Lattice constant c, by material and method

### KHgSb (P63/mmc)
| source | value | notes |
|---|---|---|
| DFT (PBEsol) | 10.14 Å | calculated |
| DFT (r2SCAN) | 10.26 Å | calculated |
| lab | 10.22 Å | powder diffraction |

### LaGe3 (R-3m)
| source | value | notes |
|---|---|---|
| DFT (PBEsol) | 21.77 Å | calculated |
| lab | 22.272 Å | powder X-ray diffraction |

### AlB2-type ZrB2 (P6/mmm)
| source | value | notes |
|---|---|---|
| PBE0 | 3.522 Å | calculated |
| hybrid DFT (HSE06) | 3.518 Å | calculated |
| vdW-DF-cx | 3.524 Å | calculated |
| vdW-DF2 | 3.637 Å | calculated |
| DFT (PBEsol) | 3.508 Å | calculated |
| lab | 3.54 Å | C32 |
| lab | 3.532 Å | C32 |
| lab | 3.52 Å | diffraction |

### Mg2Rh5B2Ge (P4/mbm)
| source | value | notes |
|---|---|---|
| DFT (r2SCAN) | 2.908 Å | calculated |
| lab | 2.906 Å | - |

### YIr2Si2 (P4/nmm)
| source | value | notes |
|---|---|---|
| DFT (r2SCAN) | 9.83 Å | calculated |
| DFT (PBEsol) | 9.789 Å | calculated |
| lab | 9.686 Å | powder XRD |
| lab | 9.72 Å | 293 K, diffraction |

### Pd5GaAs (P4/mmm)
| source | value | notes |
|---|---|---|
| DFT (PBEsol) | 6.837 Å | calculated |
| lab | 6.876 Å | tetragonal |

### Mo3B2 (P4/mbm)
| source | value | notes |
|---|---|---|
| DFT (r2SCAN) | 3.147 Å | calculated |
| DFT (PBEsol) | 3.123 Å | calculated |
| DFT (PBE) | 3.159 Å | calculated |
| lab | 3.15 Å | U3Si2 type |

### GdCu2Si2 (I4/mmm)
| source | value | notes |
|---|---|---|
| DFT (PBEsol) | 9.866 Å | calculated |
| lab | 9.954 Å | ThCr2Si2 type, powder, 300 K, X-ray diffraction |
| lab | 9.993 Å | diffraction |

### Ba3Ir2NiO9 (P63/mmc)
| source | value | notes |
|---|---|---|
| PBE+U | 14.33 Å | calculated |
| lab | 14.308 Å | 6-layer polytype, single crystal, 301 K, single-crystal X-ray diffraction |

### IrC6N6H3 (P-31m)
| source | value | notes |
|---|---|---|
| hybrid DFT (HSE06) | 5.655 Å | calculated |
| lab | 5.86 Å | trigonal |

### Ca3Mg2Ni13 (R-3m)
| source | value | notes |
|---|---|---|
| DFT (PBE) | 36.11 Å | calculated |
| lab | 36.18 Å | X-ray diffraction |

### ZnS2C2O6F6 (R-3)
| source | value | notes |
|---|---|---|
| r2SCAN+D3(BJ) | 30.68 Å | calculated |
| HSE06+D3 | 31.02 Å | calculated |
| lab | 31.317 Å | synchrotron X-ray powder diffraction |

### GdCu4Al8 (I4/mmm)
| source | value | notes |
|---|---|---|
| PBE+U | 5.122 Å | calculated |
| lab | 5.148 Å | single crystal |
| lab | 5.146 Å | CeMn4Al8 type |

### U2Rh2In (P4/mbm)
| source | value | notes |
|---|---|---|
| DFT (PBEsol) | 3.478 Å | calculated |
| lab | 3.605 Å | X-ray diffraction |

### rhombohedral Sb2Te3 (R-3m)
| source | value | notes |
|---|---|---|
| DFT (r2SCAN) | 32.36 Å | calculated |
| DFT (PBE) | 31.76 Å | calculated |
| DFT (PBEsol) | 29.87 Å | calculated |
| DFT (LDA) | 29.53 Å | calculated |
| PBE0 | 32.46 Å | calculated |
| lab | 30.453 Å | tetradymite type |
| lab | 30.458 Å | trigonal, quintuple-layer structure |

### IrPb (P63/mmc)
| source | value | notes |
|---|---|---|
| DFT (r2SCAN) | 5.662 Å | calculated |
| lab | 5.566 Å | diffraction |
| lab | 5.56 Å | B8 |